Compound, Symmetry, Case, Functional, Remark, Result, experiment
manganese molybdenum boride (MnMoB2), "I-4m2, no. 119", -, MACE-MPA-0 (machine-learned potential), -, G_Hill 185.0 GPa; Hill-averaged Young's modulus 455.0 GPa; C11 451.8 GPa; C12 150.8 GPa; C13 194.8 GPa; C33 564.6 GPa, -
Fe-Al compound FeAl, "Pm-3m, no. 221", -, DFT-PBEsol, -, net spin moment 0.36 μB/atom, -
CGe2O6, "C222, no. 21", -, PW91, doubtful, hole effective mass mh* harmonically averaged over directions 3.322 m0, -
HfTi3Si4, Pmm2, -, DFT-PBE, -, lattice parameter a 3.681 angstrom; b lattice parameter 7.528 angstrom; c lattice constant 4.502 angstrom; density 5.782 g cm⁻³; mean distance to the closest neighbouring atom 2.623 angstrom, -
strontium zirconium tin oxide (Sr2ZrSnO6), "P4/mmm, no. 123", -, SevenNet-0 (machine-learned potential), -, volume per atom 14.4 Å^3/atom, -
C2GeMn6Pb, "P4/mmm, no. 123", -, DFT-PBE, -, ΔHf 0.04 eV per atom, -
CoMo, Pm-3m, -, DFT-PBEsol, not the ground state, volume per atom 13.0 Å^3/atom, -
CGe2Si, "P-6m2, no. 187", -, r²SCAN+rVV10, -, theoretical energy gap 0.00 eV, -
H4Mg3O5, "P-3m1, no. 164", "ε_[1-100] = -2%, uniaxial", PBEsol+D3, -, hole effective mass mh* harmonically averaged over directions 1.221 m0, -
wurtzite MgO, "P63mc, no. 186", -, HSE06@PBE, -, theoretical smallest direct gap 5.067 eV, MgO (Fm-3m): band gap = 7.8 eV (direct)
C2NaO6Y, "C2, no. 5", "ε_[100] = +0.8%, uniaxial", DFT-r2SCAN, -, theoretical smallest direct gap 5.289 eV, -
Br4Ge, "P-43m, no. 215", "ε_biax = +4.5% in the (001) plane, all other strains zero", r²SCAN+D3(BJ), doubtful, hole effective mass mh* harmonically averaged over directions 2.567 m0, -
body-centered tetragonal OZn, -, +1% equibiaxial strain in (001), PBE+D3(BJ), -, theoretical smallest direct gap 0.701 eV, "unstrained OZn (P63mc): band gap = 3.28 eV (powder, 300 K, photoluminescence)"
Mg2AuAg, Fm-3m, -, DFT (LDA), -, theoretical energy gap 0.00 eV, -
Bi3SbS3Te3, R3m, +2% uniaxial strain along [1-100], DFT (LDA), doubtful, hole effective mass mh* harmonically averaged over directions 0.189 m0, -
As2Ga3P, "P3m1, no. 156", -, r²SCAN+D3(BJ), -, hole effective mass mh* harmonically averaged over directions 0.138 m0, -